DFT results

CuSbOS (space group R3m) by PBE (remark: without LO-TO splitting) -> highest phonon wavenumber at q = 0 (without LO–TO splitting) 304 cm^-1
ordered PbMnP0.5As0.5 (space group Pmm2) by PBEsol -> density of states within about 0.2 eV of the Fermi energy 0.680 states/eV per atom, maximum local spin moment 2.797 Bohr magnetons
NbW3S8 (niobium tungsten sulfide) (space group Imm2), ε_biax = -2% in the (010) plane by GFN1-xTB (tight binding) -> volume 16 Å³/atom
polar orthorhombic ZrO2, [001] axis strained by +2.25%, remaining dimensions unchanged by PBE0@PBE -> calculated smallest direct gap 6.680 eV; vs expt.: unstrained ZrO2 (monoclinic, P21/c): smallest direct gap 5.3 eV (electron energy loss spectroscopy)
Sr2Ga3Al5 (space group P2), at 2 GPa by PBEsol -> largest Sr–ligand distance in the first coordination shell 3.546 Å, volume strain ε_V -3.177 %
α′-CoFe, +1% axial strain in the [111] direction by EAM (force field) -> strain energy 1.069 meV atom⁻¹, longitudinal stress in uniaxial tension (+) or compression (−) 2.956 GPa
PbSn3O4 (lead tin oxide), freestanding sheet by HSE06@PBE -> calculated smallest direct gap 3.602 eV
MoPt2Si3 (molybdenum platinum silicide) (space group Pmc21), [001] axis strained by -2.25%, remaining dimensions unchanged by PBE -> mean nearest-neighbour distance 2.440 Å, shortest Si nearest-neighbour distance 2.389 Å, largest Si–ligand distance in the first coordination shell 2.687 Å
Ti6NbN7 (titanium niobium nitride) (space group R-3m), -1.5% axial strain in the [0001] direction by PET-MAD-S 1.6 (machine-learned potential) -> strain energy 1.815 meV atom⁻¹, longitudinal stress in uniaxial tension (+) or compression (−) -4.065 GPa
HfZr2O6 (hafnium zirconium oxide) (space group Immm), at p = 1.5 GPa by PET-OMAD-S (machine-learned potential) -> volume 11 Å³/atom
In4AlSb5 (space group R3m) by PBEsol -> volume 34 Å³/atom
ordered PbTi0.5Hf0.5O3 (space group P4/mmm) by PBEsol (remark: doubtful) -> conduction-band effective mass 0.75 m_e